DFT results

When the (010) surface of PbSnS2 (Pmmn) (5.8 Å film) is calculated with WC (remark: doubtful: it includes the strain energy of another functional's geometry), the surface energy is 0.13 J/m2.

We ran HSE06 on Zn substituting for Ga (8-fold site) in La2Pt4PdGa3 (C222) (1 in 9) (remark: doubtful: it includes the strain energy of another functional's geometry) and found that its substitution energy is 0.22 eV.

We ran r²SCAN+D3(BJ) on H2VO3 (C2/c) and found that its lattice constant a is 10.45 Å, its lattice constant b is 3.862 Å, its lattice constant c is 5.990 Å and its β of the conventional cell is 124.0 °.

We ran r²SCAN on a neutral Y-on-Co antisite defect (next to 1 Co) in Y3Co3In (Cmcm) (vs. pure elements, 42 atoms/cell) and found that its formation energy is 1.45 eV.

We ran HSE06 on the (10-10) surface of InBiO2 (P63/mmc) (11.6 Å film) and found that its computed band gap is 0.00 eV.

When O3-type sodium titanium disulfide is calculated with PBEsol, the formation energy is -1.43 eV/atom.

We ran B1WC on Ca at the Na position (site 1 of 2) in Na2SrSnCl6 (R3) (1 out of 8) and found that its net spin moment of the cell is 1 μB.

We ran r²SCAN+rVV10+SOC on a (110)-oriented PtAu4Cu5 surface (P4/mmm) (7.9-Å-thick slab) and found that its computed band gap is 0.00 eV.

We ran SCAN on a neutral missing O atom (next to 3 Si) in ZrSi3O8 (Cmmm) (vs. pure elements, 24 atoms/cell) (remark: doubtful: it includes the strain energy of another functional's geometry) and found that its formation energy is 6.54 eV.

When MgAg2TiS4 (I-4) is calculated with LDA, the hole mass (harmonic mean over directions) is 1.061 m_e.

We ran vdW-DF-cx on Y2TeS (R3m) (remark: doubtful: the average over energy may be far from the value at the Fermi level itself, and can even change the other way) and found that its density of states within about 0.4 eV of the Fermi level is 0.316 states/eV per atom.

We ran HISS on Ti substituting for V (next to 6 Al and 6 V) in V5Al4 (I4/mmm) (1 in 15) and found that its density of states within about 0.4 eV of the Fermi level is 0.374 states/eV per atom.

We ran r²SCAN on Mg2BiN (R-3m) and found that its computed band gap is 0.00 eV.

We ran r²SCAN on Rh4Ni (I4/m) and found that its formation energy is 0.03 eV/atom.

When a (110)-oriented LiMoOsAl surface (F-43m) (6.4-Å-thick slab) is calculated with r²SCAN+SOC, the density of states within about 0.2 eV of the Fermi level is 0.777 states/eV per atom.

We ran HSE06 on a (110)-oriented TiNiAg surface (I4mm) (11.2-Å-thick slab) and found that its work function is 4.45 eV.

We ran r²SCAN on the (110) surface of rutile VO2 (P42/mnm) (9.6 Å film) and found that its work function is 5.73 eV. As measured, VO2 (P21/c) has a work function of 4.81 eV.

We ran r²SCAN on a neutral missing Ba atom in Ba2AuIn4Ge3 (P-4m2) (cell size N_atoms = 30) and found that its mean outward shift of the defect site's first shell of neighbours is -0.025 Å and its largest shift of a host atom is 0.183 Å.

We ran r²SCAN on the (0001) surface of CoAl3 (P63/mmc) (3.7 Å film) and found that its work function is 3.94 eV.

When Cl substituting for Se (site 3 of 7) in In2Ga6Se7S (P3m1) (1 in 21) is calculated with PET-OMat-S+D3(BJ) (machine-learned potential), the substitution energy is 0.07 eV.

When Mg2AlNb6C3 (Cm) is calculated with PBEsol (remark: doubtful: it relaxed to a cell whose proportions differ from the given one's by over 8%), the density of states within about 0.4 eV of the Fermi level is 0.466 states/eV per atom, the shear modulus (Hill average) is 96.84 GPa, the Young's modulus (Hill average) is 238.2 GPa, the highest zone-centre vibration of the computed cell is 662.2 cm⁻¹, the energy of mixing from MgNb2C and AlNb2C in the R3m structure is 0.902 meV/atom and the Poisson's ratio (Hill average) is 0.230.

When SnGe2SiSe8 (P-4) is calculated with HSE06, the lattice constant a is 6.030 Å and the lattice constant c is 9.681 Å.

When post-perovskite manganese metagermanate is calculated with r²SCAN (remark: not the ground state), the largest spin moment on one atom is 4.543 μB. Experiment gives MnGeO3 (orthorhombic, Pbca) an ordered moment of 4.37 μB (for Mn, 1.1 K, Mn I site).

We ran PBEsol on BaSrZnAs2 (Cmc21) and found that its computed widest gap near the Fermi level is 0.457 eV and its computed gap between filled and empty levels is 0.457 eV.

We ran PBEsol on a (100)-oriented YZnSn2 surface (P4/nmm) (8.6-Å-thick slab) and found that its surface energy is 1.02 J/m2.

When Sc2S3 (P-3m1) is calculated with evGW0@r²SCAN, the computed band gap is 3.29 eV. In experiments on Sc2S3 (Fddd), the band gap is 2.53 eV (powder, diffuse reflection spectroscopy).

When Li at the W position in α-tungstia (P4/nmm) (1 out of 8) is calculated with r²SCAN, the lattice constant a is 5.359 Å, the lattice constant c is 3.927 Å, the mean distance from the doped site to its 6 nearest neighbours is 1.958 Å and the change in volume per atom is 0.623 %.

When Cu2PS4 (I-42m) is calculated with PBEsol, the elastic constant C33 is 75.47 GPa, the elastic constant C44 is 29.49 GPa, the Poisson's ratio (Hill average) is 0.343, the longitudinal speed of sound in a polycrystal is 4.339 km/s, the transverse speed of sound in a polycrystal is 2.119 km/s and the elastic Debye temperature is 267.6 K.

When a (110)-oriented slab of Fe5CoNi4 (t_film ≈ 8 Å, surface ∥ parent {310}_tet, Pt replacing the outermost Fe) is calculated with rev-vdW-DF2, the work function is 4.89 eV.

When UNI (P4/nmm) is calculated with LDA+U, the computed band gap is 0.90 eV.

When a (100)-oriented W2Co3Pt4 surface (C2/m) (12.1-Å-thick slab) is calculated with HSE06, the density of states within about 0.2 eV of the Fermi level is 0.275 states/eV per atom, the spin polarisation near the Fermi level is -32.40 % and the largest spin moment on one atom is 2.399 μB.

When a (110)-oriented Fe5Pt2PdNi2 surface (P4/mmm) (3.7-Å-thick slab) is calculated with PBEsol, the net magnetic moment is 1.80 μB/atom.